First-principles data

Sn substituting for Ga (site 5 of 6) in Ga2PAs in Cm (5.56% Sn) was studied in DFT-r2SCAN, where its lattice parameter a equals 13.08 Å, its b-axis length equals 3.951 Å, its c equals 11.18 Å, its average bond length at the dopant site (4 nearest neighbors) equals 2.559 Å and its change in cell volume per atom equals 1.643 %.
Magnesium incorporated on the aluminum sublattice in diaspore (HAlO$_{2}$) (Mg doping level: 25%) was studied in DFT-PBEsol, where its lattice parameter a equals 9.639 Å, its b-axis length equals 2.878 Å, its c equals 4.406 Å, its average bond length at the dopant site (6 nearest neighbors) equals 2.053 Å and its change in cell volume per atom equals 4.609 %.
Experiment gives HoN (Fm-3m) a = 4.874 Å (diffraction) and a density of 10.26 g/cm³ (cubic, theoretical). Within DFT-PBEsol, rocksalt holmium mononitride (remark: not the ground state) is found to have a lattice parameter a of 4.808 Å, a crystal density of 10.70 g/cc, a mean nearest-neighbour distance of 2.404 Å and a mean Ho–neighbor distance (6 nearest neighbors) of 2.404 Å.
Potassium incorporated on the rubidium sublattice (site 3 of 3) in Rb$_{2}$Zr$_{3}$OF$_{12}$ in R$\bar{3}$m, rhombohedral (site fraction 1/4) was studied in DFT-PBEsol, where its lattice parameter a equals 7.713 Å, its c equals 29.42 Å, its average bond length at the dopant site (6 nearest neighbors) equals 2.788 Å and its change in cell volume per atom equals -1.265 %.
Within DFT-PBE, gallium incorporated on the zinc sublattice (site 1 of 5) in Zn$_{5}$Se$_{2}$Te$_{3}$ in Cm, monoclinic (site fraction 1/15) is found to have a lattice parameter a of 7.394 Å, a b-axis length of 4.268 Å, a c of 17.50 Å, an average bond length at the dopant site (4 nearest neighbors) of 2.725 Å and a change in cell volume per atom of 1.404 %.
Chlorine incorporated on the oxygen sublattice in rutile stannic oxide (site fraction 1/16) was studied in DFT-PBE, where its lattice parameter a equals 4.945 Å, its c equals 3.304 Å, its average bond length at the dopant site (3 nearest neighbors) equals 2.498 Å and its change in cell volume per atom equals 6.642 %.
Within DFT-PBEsol, NbCoPb in F$\bar{4}$3m, cubic is found to have a lattice parameter a of 5.977 Å, a crystal density of 11.17 g/cc, a mean nearest-neighbour distance of 2.588 Å and a minimum distance between any two atoms of 2.588 Å.
Gallium incorporated on the zinc sublattice in ThCr2Si2-type BaZn$_{2}$P$_{2}$ (Ga doping level: 10%) was studied in DFT-r2SCAN, where its lattice parameter a equals 4.030 Å, its c equals 13.14 Å, its average bond length at the dopant site (4 nearest neighbors) equals 2.423 Å and its change in cell volume per atom equals 0.341 %.